Formula, Symmetry, Case, Functional, Remark, Result, measured
SnNbO3, Pm-3m, -, MACE-MPA-0 (machine-learned potential), -, formation energy -1.97 eV/atom, -
Al2PAs, P-4m2, P-4m2 order with 22% unlike pairs, r2SCAN+D3(BJ), doubtful: it includes the strain energy of another functional's geometry, formation energy -0.66 eV/atom, -
Pb2AlNbO6, Pmm2, -, GGA-PBE, doubtful: it includes the strain energy of another functional's geometry, formation energy -2.09 eV/atom, -
HfZrTiSe6, -, "two-dimensional (2D) nanosheet, +0.75% biaxial strain in its plane", WC, doubtful: the gap is so narrow that the bands may be crossed or inverted, calculated smallest direct gap 0.594 eV, -
Lu3PbS4, Pm-3m, on the lattice of Lu3ScS4, SevenNet-0 (machine-learned potential), without LO-TO splitting, highest zone-center phonon frequency 316 cm-1, -
CoNiSi, F-43m, on the lattice of PtNiSi, revPBE, -, density of states within about 0.2 eV of the Fermi level 1.758 states/eV per atom; mean Fermi velocity 1.772 10⁵ m/s; spin polarisation near the Fermi level -70.30 %; largest spin moment on one atom 1.653 μB, -
ZrMoN2, P-6m2, +0.75% biaxial strain in the (0001) plane, GGA-PBE, -, volume 11.3 Å³/atom, -
chloromagnesite (anhydrous magnesium chloride), -, at 1 GPa, r2SCAN+rVV10, -, volume 21.1 Å³/atom, MgCl2 (R-3m) at ambient pressure: volume 21.88 Å³/atom (diffraction)